{"compound": "trigonal Cd6S5Se", "space_group": "No. 156", "system": "under biaxial strain of +1.6% in the (10-10) plane", "method": "optB88-vdW", "theoretical band gap [eV]": 0.47}
{"compound": "cubic W2Ni", "space_group": "No. 225", "method": "PET-OMat-S (machine-learned potential)", "lowest optical phonon at the zone centre (negative if imaginary) [cm⁻¹]": 127.1}
{"compound": "zinc-blende GaAs", "space_group": "No. 216", "system": "[110]–[001] shear strain: +4.5%", "method": "GW (G0W0 from PBE)", "theoretical band gap [eV]": 0.74, "experimental value": "unstrained GaAs (sphalerite, F-43m): band gap = 1.43 eV (at Γ)"}
{"compound": "pyrite-type RuS2", "system": "external pressure of 3 GPa", "method": "GW (G0W0 from PBEsol)", "theoretical smallest direct gap [eV]": 0.900, "experimental value": "RuS2 (Pa-3) at ambient pressure: smallest direct gap = 1.85 eV"}
{"compound": "trigonal Cd3Se2Te", "space_group": "No. 156", "system": "[1-100]–[11-20] shear strain: +3.6%", "method": "GGA-PBE", "remark": "doubtful: the gap is so narrow that the bands may be crossed or inverted", "theoretical band gap [eV]": 0.02}
{"compound": "trigonal In3GaSe3S", "space_group": "No. 156", "method": "SevenNet-0+D3(BJ) (machine-learned potential)", "bulk modulus [GPa]": 34}
{"compound": "orthorhombic Y2Ni8GaAl", "space_group": "No. 65", "method": "PET-OMat-S (machine-learned potential)", "bulk modulus [GPa]": 140}
{"compound": "orthorhombic Te2MoO9", "space_group": "No. 65", "method": "PET-MAD-S 1.6 (machine-learned potential)", "volume [Å³/atom]": 14.7}
{"compound": "tetragonal ZrTiCo2As2", "space_group": "No. 115", "method": "PBE0", "theoretical smallest direct gap [eV]": 2.508}
{"compound": "orthorhombic ordered NiGe0.5Si0.5", "space_group": "No. 25", "system": "+1.6% [001] uniaxial strain", "method": "GGA-PBEsol", "theoretical band gap [eV]": 0.00}
{"compound": "In3Al5", "space_group": "P2/m", "method": "LAK", "remark": "doubtful: the cells may differ in a second way, such as a distortion that only some of them made, so their differences needn't come from the stated change", "density of states within about 0.2 eV of the Fermi level [states/eV per atom]": 0.351}
{"compound": "rhombohedral BiTe", "space_group": "No. 166", "method": "LDA", "density of states within about 0.2 eV of the Fermi level [states/eV per atom]": 0.636}
{"compound": "monoclinic HfCl4", "space_group": "No. 13", "system": "-1% [001] uniaxial strain", "method": "PBE+D3(BJ)", "energy relative to the unstrained cell [meV/atom]": 0.525, "uniaxial stress, positive in tension [GPa]": -0.357}
{"compound": "rhombohedral CdSiN2", "space_group": "No. 160", "system": "under biaxial strain of +0.5% in the (0001) plane", "method": "LDA", "volume [Å³/atom]": 11.8}
{"compound": "orthorhombic SrMnTiSe4", "space_group": "No. 74", "method": "PET-OMat-S (machine-learned potential)", "volume [Å³/atom]": 26.4}
{"compound": "tetragonal ordered Na2S0.5Se0.5", "space_group": "No. 123", "system": "under biaxial strain of +2% in the (001) plane", "method": "PET-MAD-S 1.6 (machine-learned potential)", "lowest optical phonon at the zone centre (negative if imaginary) [cm⁻¹]": 111.7}
{"compound": "GeSi2", "space_group": "P3m1", "system": "+2% uniaxial strain along [0001], other dimensions held", "method": "r²SCAN", "hole mass (harmonic mean over directions) [m_e]": 0.174, "energy relative to the unstrained cell [meV/atom]": 4.909, "uniaxial stress, positive in tension [GPa]": 3.705}
{"compound": "Fe2GaO4", "space_group": "Imma", "system": "+1.2% biaxial strain in the (001) plane", "method": "GGA-PBE", "theoretical band gap [eV]": 0.00}
{"compound": "trigonal ordered MgSe0.25Te0.75", "space_group": "No. 156", "method": "WC", "remark": "doubtful: it includes the strain energy of another functional's geometry", "formation energy [eV/atom]": -0.92}
{"compound": "FeB-type YPt", "space_group": "Pnma", "system": "+1.2% uniaxial strain along [001]", "method": "PET-MAD-S 1.6 (machine-learned potential)", "energy relative to the unstrained cell [meV/atom]": 0.774, "uniaxial stress, positive in tension [GPa]": 0.904}
{"compound": "MoFeCo2P2", "space_group": "P-62m", "system": "+3% uniaxial strain along [0001]", "method": "GGA-PBE", "theoretical band gap [eV]": 0.00}
{"compound": "tetragonal ordered CsCl0.5Br0.5", "space_group": "No. 123", "method": "PET-MAD-S 1.6 (machine-learned potential)", "volume [Å³/atom]": 37.8}
{"compound": "HgInAlTe4", "space_group": "I-4", "system": "-1.2% uniaxial strain along [110]", "method": "GGA-PBEsol", "volume [Å³/atom]": 32.5}
{"compound": "PbSnSTe", "space_group": "R3m", "system": "+2.4% biaxial strain in the (0001) plane, other dimensions held", "method": "GGA-PBEsol", "energy relative to the unstrained cell [meV/atom]": 10.98, "mean in-plane stress, positive in tension [GPa]": 2.505}
{"compound": "tetragonal TiOF2", "space_group": "No. 123", "system": "external pressure of 6 GPa", "method": "HSE", "theoretical band gap [eV]": 3.89, "experimental value": "TiOF2 (cubic, Pm-3m) at ambient pressure: band gap = 2.97 eV (powder, UV-Vis diffuse reflectance)"}
{"compound": "TiTaCoAl3", "space_group": "Amm2", "method": "GGA-PBEsol", "volume [Å³/atom]": 14.6}
{"compound": "rhombohedral Cu2Ag4GaSi", "space_group": "No. 166", "method": "LDA", "density of states within about 0.2 eV of the Fermi level [states/eV per atom]": 0.278}
{"compound": "tetragonal Tl2Ba2CuO6", "system": "+2.25% equibiaxial strain in (100), other strain components zero", "method": "GGA-PBE", "magnetic moment [μB/atom]": 0.02}
{"compound": "Mg4Ir10CoNiB4", "space_group": "P4/m", "system": "-3.6% biaxial strain in the (001) plane, other dimensions held", "method": "MACE-MPA-0 (machine-learned potential)", "energy relative to the unstrained cell [meV/atom]": 58.29, "mean in-plane stress, positive in tension [GPa]": -22.83}
{"compound": "Mg3HgS2Se2", "space_group": "Cm", "system": "on the lattice of Cd3HgS2Se2", "method": "HSE06@PBE", "theoretical smallest direct gap [eV]": 1.975}
{"compound": "trigonal HfTi2W3N6", "space_group": "No. 156", "system": "under biaxial strain of -2% in the (0001) plane", "method": "GGA-PBE", "theoretical band gap [eV]": 0.00}
{"compound": "Ga2NP", "space_group": "P3m1", "method": "LDA", "remark": "doubtful: it includes the strain energy of another functional's geometry", "formation energy [eV/atom]": -0.16}